With DFT (r2SCAN), we obtain for rhombohedral Zn4SeS3 [R3m] a Debye mean of the sound speeds of 3.06 km/s, a highest sound speed in any direction of 5.58 km/s, a lowest sound speed in any direction of 2.16 km/s, an acoustic impedance of a polycrystal of 23.2 MRayl and a least lattice thermal conductivity at 300 K by Cahill's model of 0.73 W/(m K).
Calculations on NaFeO2 [I-42d] with r²SCAN+U yield an energy of formation of -1.8 eV per atom. Measurements on Na2Fe2O4 (phase not stated) find a formation enthalpy of -1330.5 kJ/mol (298 K).
With r²SCAN+rVV10, we obtain for a (103)-oriented surface of tetragonal AgCuAl2S4 [I-42m] (remark: may be polar) a surface energy of 0.8 J/m².
Calculations on rock-salt TaC with DFT (r2SCAN) yield a spread of the superconducting gap over the Fermi surface in r2SCAN of 26 %, a coherence length without defects in r2SCAN of 58 nm, a London penetration depth without defects in r2SCAN of 33 nm, a product of λ and the phonons' mean square energy in r2SCAN of 1237 meV² and a logarithmic mean energy of the phonons that couple in r2SCAN of 19.7 meV.
Calculations on YAuO2 [P63/mmc] with HSE06 with spin-orbit coupling yield an inversion energy by HSE06 (negative if inverted) of 3.36 eV, a band gap by HSE06 with spin-orbit coupling of 3.36 eV and a topological band gap by HSE06 of 0.00 eV.
With DFT (r2SCAN), we obtain for hexagonal Sc2Ni3Be [P63/mmc] a volume of 13 Å³ per atom.
Calculations on monoclinic OsAsP [P2/m] with an optimally tuned hybrid (PBE-based) yield a tuned share of exact exchange at short range of 8.0 % and a spread of the Wannier function that it's tuned on of 2.59 Å².
Calculations on tetragonal HoTiSi [P4/nmm] with DFT (r2SCAN) (remark: 4f moments left out) yield a net moment of 0.2 μB per atom.
Calculations on tetragonal Cu2MgSiS4 [I-42m] with r²SCANh yield a net moment of 0.0 μB per atom.
With DFT (r2SCAN), we obtain for monoclinic HfGe2O6 [C2/c] a volume of 14 Å³ per atom.
With hybrid DFT (HSE06), we obtain for two-layer pseudowollastonite (CaSiO3) [C2/c] a volume of 13 Å³ per atom. Measurements on CaSiO3 (C2/c) find a volume of 13.27 Å³/atom (diffraction).
Calculations on Ti2SnC MAX phase with DFT (r2SCAN) yield a density of 6.32 g/cm³, an energy above competing phases of -26 meV/atom, a cohesive energy of 5.86 eV/atom and a states at Fermi level of 0.43 per eV per atom. As measured, it has a density of 6.36 g/cm³.
With DFT (r2SCAN), we obtain for rhombohedral MgPt3Ga3 [R-3] a resistivity at 300 K of 27 μΩ cm.
With DFT (r2SCAN), we obtain for post-perovskite CaIrO3 a volume of 11 Å³ per atom. Experimentally, it has a volume of 11.34 Å³/atom (diffraction).
With r²SCAN+U, we obtain for zircon-type HoCrO4 a volume of 13 Å³ per atom. Experimentally, it has a volume of 13.21 Å³/atom (diffraction).
With hybrid DFT (HSE06), we obtain for ZrMo2O8 [C2/c] a calculated least direct gap of 4.46 eV.
With DFT (r2SCAN), we obtain for orthorhombic Zr3GeSi [Cmmm] a density of 6.50 g/cm³, an energy above competing phases of 1 meV/atom, a cohesive energy of 6.03 eV/atom and a states at Fermi level of 0.77 per eV per atom.
Calculations on trigonal Ni2GaAl2 [P-3m1] (gap: HSE06, wavelength: 193, period: 100, width: 30, height: 150) with PBEsol, with independent particles yield a film's refractive index n at 193 nm of 1.36 and a film's extinction coefficient k at 193 nm of 2.31.
With r²SCAN+rVV10, we obtain for a (112)-oriented surface of tetragonal In4Sb3Se [I-42m] a surface energy of 0.4 J/m².
With Boltzmann equation in r²SCAN, we obtain for orthorhombic LuMn2O5 [Pbam] (remark: without scattering by spins) a ratio of the best direction's lattice thermal conductivity to the worst's at 300 K by the Boltzmann equation in r2SCAN of 1.67, a lattice thermal conductivity in its worst direction at 300 K by the Boltzmann equation in r2SCAN of 5.80 W/(m K) and a mean lattice thermal conductivity in r2SCAN at 300 K of 7.78 W/(m K).
With DFT (r2SCAN), we obtain for Mg4ZnSe5 [Cmc21] a mean linear thermal expansion at 300 K in the full quasi-harmonic approximation by r2SCAN of 6.5 10⁻⁶/K, a share of the positive part of the expansion at 300 K that modes with a negative Grüneisen parameter cancel, by r2SCAN of 30 % and a thermoelastic relaxation strength at 300 K by r2SCAN of 3.66 parts per thousand.
With DFT (r2SCAN), we obtain for hexagonal NaAg2Zn3 [P6/mmm] a shear modulus of 28 GPa and a Young's modulus of 73 GPa.
Calculations on Gd2Ti2O7 pyrochlore with DFT (r2SCAN) yield an energy of formation of -3.6 eV per atom. In experiments on it, the formation enthalpy is -3823 kJ/mol, or -3.602 eV/atom (high-temperature oxide melt solution calorimetry).
Calculations on cubic Nb3Rh [Pm-3n] with first-order quasi-harmonic phonons in HSE06 (with r²SCAN's k-mesh correction) yield a volume at 300 K with vibrations by HSE06 of 16.93 Å³ per atom and a share of the positive part of the expansion at 300 K that modes with a negative Grüneisen parameter cancel, by HSE06 of 0.00 %. In experiments on Nb3Rh (Pm-3n), the volume is 16.73 Å³/atom (diffraction).
With DFT (r2SCAN), we obtain for a (110)-oriented surface of chalcopyrite BeSnAs2 [I-42d] an ionization potential of 5.2 eV.
Calculations on tetragonal GaSI [I41/a] with r²SCAN+rVV10 yield a net moment of 0.0 μB per atom.
With r²SCAN+rVV10, we obtain for cubic Ga4BiSb3 [P-43m] (wavelength: 231, thickness: 10) a reflectance at 231 nm of 61 %, a plasmonic quality −ε1/ε2 at 231 nm of 0.80, a lightness L* of 71, a redness a* of 2, a yellowness b* of 3 and a chroma C* of 3.
Calculations on orthorhombic MgAl2SiN4 [Pmn21] (temperature: 300) with Boltzmann equation in PET-MAD, on a structure that the potential relaxed and DFT didn't yield a mean lattice thermal conductivity at 300 K by the Boltzmann equation in a learned potential of 91.80 W/(m K), a lattice thermal conductivity in its best direction at 300 K by the Boltzmann equation in a learned potential of 94.09 W/(m K), a lattice thermal conductivity in its worst direction at 300 K by the Boltzmann equation in a learned potential of 89.40 W/(m K), a ratio of the best direction's lattice thermal conductivity to the worst's at 300 K by the Boltzmann equation in a learned potential of 1.05, a mean lattice thermal conductivity with one isotope of each element at 300 K by the Boltzmann equation in a learned potential of 95.52 W/(m K) and a mean width of the phonons, as a share of their frequency, at 300 K by the Boltzmann equation in a learned potential of 0.31 %.
Calculations on orthorhombic YF3 [Pnma] with DFT (r2SCAN) yield a bulk modulus of 123 GPa.
With DFT (r2SCAN), we obtain for cubic Pt2Sc2O7 [Fd-3m] a bulk modulus of 225 GPa.
Calculations on orthorhombic Sr2CaAs2 [Ibam] with r²SCAN+rVV10 yield a lattice thermal conductivity along a at 300 K by the Boltzmann equation in r2SCAN of 1.81 W/(m K), a lattice thermal conductivity along b at 300 K by the Boltzmann equation in r2SCAN of 1.35 W/(m K), a lattice thermal conductivity along c at 300 K by the Boltzmann equation in r2SCAN of 1.69 W/(m K), a free path beyond which half of the heat is carried at 300 K by the Boltzmann equation in r2SCAN of 5.7 nm, a mean lattice thermal conductivity with one isotope of each element at 300 K by the Boltzmann equation in r2SCAN of 1.63 W/(m K) and a share of the heat-carrying phonons' scattering that is by four-phonon collisions at 300 K by the Boltzmann equation in r2SCAN of 14.6 %.
Calculations on orthorhombic Cu2SnSe2S [Cmc21] with Boltzmann equation in r²SCAN yield a share of the lattice thermal conductivity that is tunnelling between modes in r2SCAN at 300 K of 2.26 % and a mean width of the phonons, as a share of their frequency, in r2SCAN at 300 K of 3.5 %.